DFT results

tetragonal CrAu4 [#87] by PBEsol → electronic DOS in a window of about ±0.4 eV centered on the Fermi energy 0.610 states/eV per atom, spin polarisation near the Fermi level 47.94 %, largest local magnetic moment (spin contribution) 3.405 μB [observed: ordered moment 3.2 μB (Au4X structure, for Cr, literature magnetic measurement)]
IrSn2 [Fm-3m], Cr substituting for Sn, 1 in 16 by HSE06 → electronic DOS in a window of about ±0.4 eV centered on the Fermi energy 0.367 states/eV per atom, spin polarisation near the Fermi level 5.37 %, M_tot per cell 2.903 μB, largest local magnetic moment (spin contribution) 3.742 μB
triclinic CaAl3Ge [#1], neutral Va_Al (site 2 of 3), 25 atoms per supercell by PBEsol → electronic DOS in a window of about ±0.4 eV centered on the Fermi energy 0.417 states/eV per atom
tetragonal MnFe6PtNi2 [#99] by r2SCAN → electronic DOS in a window of about ±0.4 eV centered on the Fermi energy 0.742 states/eV per atom, spin polarisation near the Fermi level -60.02 %, largest local magnetic moment (spin contribution) 3.570 μB
Heusler MnFe2Al [Fm-3m] by OFR2 (remark: not the ground state) → electronic DOS in a window of about ±0.4 eV centered on the Fermi energy 0.661 states/eV per atom, spin polarisation near the Fermi level 70.38 %, largest local magnetic moment (spin contribution) 2.197 μB
tetragonal Zr5TaGe4 [#83] by AM05 → electronic DOS in a window of about ±0.4 eV centered on the Fermi energy 0.639 states/eV per atom
Ti3MoGa2 [P4/mmm], In substituting for Ga, 1 in 8 by rMS-RPBEl → electronic DOS in a window of about ±0.4 eV centered on the Fermi energy 0.684 states/eV per atom
monoclinic Ba2Ti6O13 [#12], Y_Ba, 1 of 4 replaced by HSE06 → electronic DOS in a window of about ±0.4 eV centered on the Fermi energy 0.137 states/eV per atom
TaMn4Ga [F-43m], neutral Ga vacancy, 24-atom cell by LDA → electronic DOS in a window of about ±0.4 eV centered on the Fermi energy 1.408 states/eV per atom, spin polarisation near the Fermi level 2.70 %, M_tot per cell 0.885 μB, largest local magnetic moment (spin contribution) 0.283 μB
tetragonal La3ScSn12 [#123], neutral C_i, 32 atoms per supercell by r2SCAN+SOC → electronic DOS in a window of about ±0.4 eV centered on the Fermi energy 0.511 states/eV per atom
CdO [Fm-3m], Lu substituting for Cd, 1 in 16 by r2SCAN → electronic DOS in a window of about ±0.4 eV centered on the Fermi energy 0.038 states/eV per atom
Ba2AgCu [P-1] by vdW-DF2 → electronic DOS in a window of about ±0.4 eV centered on the Fermi energy 0.759 states/eV per atom